MACE-MPA-0 (machine-learned potential) run on LiCdAlTe3 (space group Cm, No. 8) finished: cell volume per atom = 32 Å³/atom
PET-OMat-S+D3(BJ) (machine-learned potential) run on orthorhombic Sb2S3, under biaxial strain of +3% in the (001) plane finished: cell volume per atom = 24 Å³/atom; vs lab value: unstrained Sb2S3 (Pnma): volume = 24.38 Å³/atom (293 K, diffraction)
LDA run on Ga2CS (space group I-42d, No. 122) finished: cell volume per atom = 15 Å³/atom
r2SCAN+SOC run on SrAg3AlGa (space group P6_3/mmc, No. 194) finished: cell volume per atom = 21 Å³/atom